Within PET-MAD-S 1.6+D3(BJ) (machine-learned potential), layered LiCoO2 (+1.2% uniaxial strain parallel to [1-100]) is found to have a directionally averaged lattice thermal conductivity κL at room temperature of 26.00 W/mK, a phonon thermal conductivity perpendicular to the c-axis at room temperature of 35.30 W/mK, a lattice thermal conductivity parallel to c (300 K) of 7.407 W/mK and an orientation-averaged phonon thermal conductivity at room temperature for isotopically pure material of 26.51 W/mK. When unstrained LiCoO2 (R-3m) is measured, the thermal conductivity is 4 W/(m K) (polycrystal, 280 K, steady-state).